Simulation summary

According to r2SCAN meta-GGA, SnGeSi₂ (space group P-1) has a volume per atom of 24.4 Å^3/atom. According to r2SCAN meta-GGA, Y₂NiIr (space group P2₁/m) has a bulk modulus K of 95 GPa. According to r2SCAN meta-GGA, LaCo₂Ir₂B₄ (space group P-4) has a magnetization M of 0.00 μB/atom. At the r2SCAN+rVV10 level, AgZn2InS4 (space group P-3m1) shows a formation energy from the elements of -0.74 eV atom⁻¹. According to r2SCAN0, Li₃AlF₆ (space group P2₁/c) has a magnetization M of 0.00 μB/atom. At the r2SCAN+U level, CoSbO₄ (space group P2₁/c) shows a bulk modulus K of 212 GPa. At the r2SCAN meta-GGA level, Ga₂AlB₃ (space group P-3) shows a formation energy from the elements of 0.06 eV atom⁻¹. According to r2SCAN+rVV10, Fe₂ScSbS₅ (space group P2₁) has a formation energy from the elements of -0.72 eV atom⁻¹. At the r2SCAN meta-GGA level, Sc₂Co₃Ni₅ (space group R-3m) shows a formation energy from the elements of -0.25 eV atom⁻¹. At the r2SCAN+U+rVV10 level, CrTiF₈ (space group I4₁/a) (remark: the magnetic order is undecided) shows a maximum magnetic moment on an individual atom of 1.55 μ_B, a spontaneous magnetization of 0.00 T and a min(E_non-FM) − EFM of 0.0 meV per magnetic atom. According to DFT (PBEsol), perovskite SrRhO₃ has a bulk modulus K of 82 GPa. At the r2SCAN meta-GGA level, CuScO (space group P-1) (no spin) shows a formation energy from the elements of -2.16 eV atom⁻¹. According to r2SCAN+DMFT at 600 K with a fixed double counting, paramagnetic, Mn2CoGa (space group Imm2) has an energy gap from paramagnetic DMFT of 0.0 eV, a max. local √⟨m_z²⟩ (DMFT) of 3.37 μ_B and a largest long-lived local moment along one axis in paramagnetic DMFT of 3.09 μ_B. Measurements on Mn2CoGa (F-43m) find a band gap of 0 eV (metallic, no gap). According to r2SCAN+rVV10, Ag₂CuPO₄ (space group Cc) has a crystallographic density Dx of 6.08 g/cm³, an energy relative to the most stable decomposition products of 79 meV atom⁻¹ and an energy of cohesion of 4.44 eV atom⁻¹. At the r2SCAN meta-GGA level, FeNi₄AsTe₂ (space group Pc) shows a magnetization M of 0.00 μB/atom. At the r2SCAN meta-GGA level, Ti₄Mn₂InAl (space group P-4m2) shows a bulk modulus K of 100 GPa.